Calculated properties

Within GGA-PBE, Y3Sc2AlN6 (Cm) (+0.8% (100) biaxial strain) is found to have a computed smallest direct gap of 0.538 eV.
A free-standing 2D crystal of YOBr (lattice parameters set to SbOBr values) was studied in r²SCAN, where its computed smallest direct gap equals 5.445 eV.
HfZr3O8 (I-42m) was studied in HSE06@PBE, where its computed smallest direct gap equals 6.201 eV.
In2GaP3 (P3m1) (lattice parameters set to In2GaAs3 values) was studied in HSEsol, where its computed smallest direct gap equals 0.679 eV.
Within GGA-PBEsol, GeSi5 (P3m1) (at 2 GPa) is found to have a computed smallest direct gap of 1.425 eV.
ZnSnO3 (R32) was studied in PBE0@PBE, where its computed smallest direct gap equals 3.805 eV. In the lab, ZnSnO3 (R-3) shows an optical gap of 3.7 eV (at an unstated temperature, by optical absorption).
Ag3CuI4 (P-43m) (+1.6% (110) biaxial strain) was studied in GFN1-xTB (tight binding), where its computed smallest direct gap equals 2.610 eV.
Within HSE, La2BiF2Cl (P4mm) is found to have a computed smallest direct gap of 0.596 eV.
Within r2SCAN+D3(BJ)-ATM, ordered W0.5Mo0.5SSe (P-6m2) is found to have a computed smallest direct gap of 1.149 eV. When W0.5Mo0.5SSe (alloy, P63/mmc) is measured, the optical gap is 1.74 eV (nanostructure, UV-Vis absorbance).
ScIn2GaO6 (R3) was studied in GW (G0W0@PBEsol), where its computed smallest direct gap equals 4.017 eV.
Within r2SCAN+D3(BJ), InGaAlP3 (Cm) is found to have a computed smallest direct gap of 2.031 eV.
Within GW (G0W0@PBEsol), ordered RuGe0.5Si0.5 (P2_1) (remark: doubtful: the step to a band edge, which was taken from another method's bands, may not hold here) is found to have a computed smallest direct gap of 0.481 eV. As measured, RuGe0.5Si0.5 (alloy, P213) has a band gap of 0.2 eV (electrical transport).
Sc3InBN5 (R3m) was studied in GGA-PBEsol, where its computed smallest direct gap equals 1.519 eV.
Within rSCAN, ordered HfGe0.5Si0.5O4 (I-4) is found to have a computed smallest direct gap of 5.155 eV.
Within rVV10, SrPbAsI (Pmm2) (remark: doubtful: the gap is so narrow that the bands may be crossed or inverted) is found to have a computed smallest direct gap of 0.976 eV.
YIn2GaO6 (R3) (ε_[1-100] = -1%, uniaxial) was studied in GGA-PBE, where its computed smallest direct gap equals 2.227 eV.
Within HSE06@PBE, ordered Mg0.5Zn0.5S (Cm) is found to have a computed smallest direct gap of 3.947 eV.
Within GGA-PBE, SnSiO4 (Cmmm) (at 6 GPa) is found to have a computed smallest direct gap of 2.096 eV.
Within HSE06@PBE, H2PbMoO6 (R-3) is found to have a computed smallest direct gap of 2.222 eV.
Within revTPSS, BaPbTi2O6 (I4mm) is found to have a computed smallest direct gap of 2.046 eV.
LaYAl2O6 (R32) (+3.6% axial strain along [11-20] at fixed cross-section) was studied in GGA-PBEsol (remark: doubtful: the cells may differ in a second way, such as a distortion that only some of them made, so their differences needn't come from the stated change), where its computed smallest direct gap equals 4.263 eV.
Within PBEsol+D3(BJ), ordered Zn0.5Cd0.5Al2Se4 (C2) is found to have a computed smallest direct gap of 2.050 eV.
SiO2 (C2) (+1.5% biaxial strain in the (001) plane) was studied in HSE06@PBE, where its computed smallest direct gap equals 7.359 eV. Experiment gives unstrained SiO2 (P42/mnm) an optical gap of 8.75 eV (single crystal, 290 K, optical absorption threshold).
Within GW (G0W0@PBE), ordered CuGa0.5Al0.5O2 (P-3m1) (+3% (0001) biaxial strain) is found to have a computed smallest direct gap of 3.124 eV.
GeTiO4 (P2_1) (lattice parameters set to GeSiO4 values) was studied in HSEsol, where its computed smallest direct gap equals 5.876 eV.
ordered MoS0.5Se1.5 (P-3m1) was studied in GGA-PBE, where its computed smallest direct gap equals 1.421 eV.
Pb2InNbO6 (Amm2) was studied in HSE06@PBE, where its computed smallest direct gap equals 4.021 eV.
Within PBE0@PBE, YLuO3 (P6_3/mmc) is found to have a computed smallest direct gap of 5.855 eV.
Within GGA-PBE, HfSi2O6 (C222) (at p = 12 GPa) (remark: doubtful) is found to have a computed smallest direct gap of 4.355 eV.
AlBN2 (P3m1) (+2.4% uniaxial strain along [0001]) was studied in BLYP, where its computed smallest direct gap equals 4.933 eV.
Within GGA-PBEsol, ScGaAl6N8 (C2/m) (+0.75% biaxial strain in the (100) plane) is found to have a computed smallest direct gap of 2.782 eV.
Within GGA-PBE, β-Ge3N4 (initialized in the P63 phase) is found to have a computed smallest direct gap of 2.041 eV.